DFT results

Compound & Symmetry & System & Theory & Remark & Result & experiment \\
\hline
tetragonal Mg$_{2}$CdGeO$_{4}$ & No. 99 & fixed Mg$_{2}$CdSnO$_{4}$ cell & LDA & doubtful: the gap is so narrow that the bands may be crossed or inverted & computed bandgap 0.11 eV & - \\
B2 YRh & Pm-3m & - & PET-OMat-S (machine-learned potential) & - & v$_{L}$ (polycrystal) 4.572 km s⁻¹; transverse sound velocity v$_{t}$ of the polycrystalline aggregate 2.352 km s⁻¹; elastic-constant Debye temperature T$_{D}$ 287.9 K & - \\
tetragonal DyBi$_{2}$O$_{4}$Br & No. 123 & - & PBEsol & - & net magnetic moment μ 0.63 μ_B/atom & - \\
cubic AlB$_{3}$P$_{4}$ & No. 215 & - & LDA & - & effective mass of electrons 0.33 m0 & - \\
orthorhombic Ni$_{2}$GeSi & No. 31 & - & PBEsol & - & E$_{form}$ -0.48 eV atom⁻¹ & - \\
TaNbN2 & P-6 & - & MACE-MPA-0 (machine-learned potential) & - & elastic stiffness c44 97.18 GPa & - \\
tetragonal Pb$_{2}$AlTaO$_{6}$ & No. 123 & - & PBEsol & - & ρ 9.804 g/cc; ⟨d$_{NN}$⟩ 2.083 Å; lattice parameter a 3.946 Å; lattice constant c 7.815 Å; average Pb-site bond length (4 nearest neighbors) 2.598 Å & - \\
rhombohedral Hg$_{2}$SSe & No. 166 & - & PBE & doubtful: it includes the strain energy of another functional's geometry & E$_{form}$ 0.00 eV atom⁻¹ & - \\
trigonal SnGe$_{7}$ & No. 156 & - & SevenNet-0 (machine-learned potential) & - & E$_{form}$ 0.02 eV atom⁻¹ & - \\
monoclinic Ta$_{4}$Co$_{7}$Ag & No. 12 & - & PET-OMat-S (machine-learned potential) & - & G$_{Hill}$ 98.38 GPa; VRH Young's modulus 254.0 GPa; ν$_{H}$ 0.291; v$_{L}$ (polycrystal) 5.076 km s⁻¹; transverse sound velocity v$_{t}$ of the polycrystalline aggregate 2.756 km s⁻¹; elastic-constant Debye temperature T$_{D}$ 386.5 K & - \\
monoclinic SnHf$_{6}$Ge$_{7}$ & No. 12 & - & PBEsol & - & ρ 10.85 g/cc; ⟨d$_{NN}$⟩ 2.735 Å; lattice parameter a 13.38 Å; b lattice parameter 5.018 Å; lattice constant c 9.830 Å; conventional-cell β 128.1 ° & - \\
VSeTe & - & 2D form, biaxially strained in plane by +1% & AM05 & - & ionization potential 5.25 eV & - \\
marcasite-type RuSb2 & Pnnm & +2.4% biaxial strain in the (001) plane, other dimensions held & SCAN & - & strain energy per atom 25.61 meV per atom; mean in-plane normal stress in the tension-positive convention 7.642 GPa & - \\
trigonal MgCdZnSe$_{3}$ & No. 156 & - & HSE06@PBE & - & computed min. direct gap 1.962 eV & - \\
orthorhombic InCuO & No. 28 & - & rev-vdW-DF2 & - & volume per atom 17.6 Å³ per atom & - \\
trigonal Ge$_{2}$Si & No. 156 & - & PET-OMat-S (machine-learned potential) & - & G$_{Hill}$ 49.42 GPa; VRH Young's modulus 118.9 GPa; elastic stiffness c11 140.5 GPa; elastic stiffness c12 34.91 GPa; elastic stiffness c13 25.46 GPa; elastic stiffness c33 147.9 GPa & - \\
tetragonal InAgSi$_{2}$O$_{6}$ & No. 121 & under 8 GPa & SevenNet-l3i5+D3(BJ) (machine-learned potential) & - & volume per atom 8.9 Å³ per atom & - \\
monoclinic Sc$_{5}$In$_{2}$N$_{7}$ & No. 12 & -0.75% biaxial strain parallel to (001) & PBEsol & - & strain energy per atom 1.950 meV per atom; mean in-plane normal stress in the tension-positive convention -3.395 GPa & - \\
orthorhombic Nb$_{2}$CN & No. 65 & [010]–[001] shear strain: +1.5% & PBEsol & - & density of states within about 0.4 eV of the Fermi energy 0.397 states/eV per atom; strain energy per atom 1.084 meV per atom; τ 2.098 GPa & - \\
Y2CoZn4Pb4 & Pmm2 & - & PBE & - & volume per atom 22.4 Å³ per atom & - \\
monoclinic Ge$_{2}$Si$_{5}$ & No. 8 & - & PBEsol & - & volume per atom 20.9 Å³ per atom & - \\
gray As & - & -1.2% [1$\bar{1}$00] uniaxial strain & PBE+D4 & - & volume per atom 20.8 Å³ per atom & unstrained As (R-3m): volume = 21.30 Å³/atom (4 K, diffraction) \\
tetragonal BaCaTi$_{2}$O$_{6}$ & No. 99 & - & PBE & doubtful & hole effective mass (harmonic mean over directions) 1.586 m0 & - \\
trigonal K$_{2}$PtC$_{2}$ & No. 164 & - & r²SCAN & doubtful & hole effective mass (harmonic mean over directions) 0.486 m0 & - \\